Simulation summary

CuNaO (I4/mmm)
functional: PET-OMAD-S (machine-learned potential)
volume: 15.0 Å³ per atom
expt.: volume = 15.27 Å³/atom (diffraction)

Sc4In3YN8 (Pm), +1.6% biaxial strain in the (001) plane
functional: revTPSS
volume: 12.7 Å³ per atom

HfZrO4 (P-4m2)
functional: PBE
volume: 11.4 Å³ per atom

monoclinic NbTe₂
functional: optB88-vdW
volume: 28.1 Å³ per atom
expt.: volume = 26.20 Å³/atom (diffraction)

Tl2AgAsI6 (Fm-3m), at 2 GPa
functional: PBE
volume: 36.7 Å³ per atom

Ga2AlN3 (P-3m1), at 8 GPa
functional: r2SCAN
volume: 8.8 Å³ per atom

PbSe₂Zn (P4mm), pressure: 2 GPa
functional: vdW-DF-cx
volume: 24.8 Å³ per atom

AgCl (F-43m), +2% uniaxial strain along [110]
functional: PBE
volume: 27.7 Å³ per atom
expt.: unstrained AgCl (Fm-3m): volume = 21.33 Å³/atom (diffraction)

As₄Ge₃ (Fd3̄m)
functional: SevenNet-0 (machine-learned potential)
volume: 23.0 Å³ per atom

ordered Ge₁.₅Si₁.₅N₄ (P6̄), uniaxial strain ε = -1% along [0001]
functional: PBE
volume: 11.7 Å³ per atom

AlGa₂In₃P₆ (P3m1), (0001)-plane biaxial strain: -1.2%
functional: GFN1-xTB (tight binding)
volume: 23.6 Å³ per atom

AsSe (P3̄m1)
functional: PET-OMat-S+D3(BJ) (machine-learned potential)
volume: 22.4 Å³ per atom
expt.: AsSe (P21/c): volume = 26.68 Å³/atom (diffraction)

β-AlGaO₃, (001)-plane biaxial strain: +0.75%
functional: PBEsol
volume: 10.2 Å³ per atom

InAl3P2As2 (R3m)
functional: PBEsol
volume: 22.9 Å³ per atom

zinc-blende Sn₀.₅Ge₀.₅
functional: PBE
volume: 29.9 Å³ per atom

AlB₆N₇ (Fmm2)
functional: PBE+D3(BJ)
volume: 9.4 Å³ per atom

NNb (I4₁md)
functional: PBE
volume: 11.1 Å³ per atom
expt.: NNb (Fm-3m): volume = 10.50 Å³/atom (diffraction)

AsGa₃Sb₂ (Imm2)
functional: PET-OMAD-S (machine-learned potential)
volume: 26.4 Å³ per atom

Cu₇Ir (P4/mmm)
functional: PBEsol
volume: 11.8 Å³ per atom

cubic GeTe (Fm3̄m)
functional: PBEsol
volume: 25.8 Å³ per atom
expt.: volume = 27.16 Å³/atom (diffraction)

ordered Hf₀.₅Ti₀.₅O₂ (Pc), (001)-plane biaxial strain: +1%
functional: PBE
volume: 11.1 Å³ per atom

trigonal Te (P3221), +3.6% uniaxial strain along [0001]
functional: rev-vdW-DF2
volume: 34.6 Å³ per atom
expt.: unstrained Te (P3221): volume = 33.77 Å³/atom (diffraction)

Nb3Rh (Pm-3n)
functional: PET-MAD-S 1.6 (machine-learned potential)
volume: 17.0 Å³ per atom
expt.: volume = 16.73 Å³/atom (diffraction)

Al2PAs (P3m1), +3% biaxial strain in the (0001) plane
functional: PBE+D3(BJ)
volume: 22.5 Å³ per atom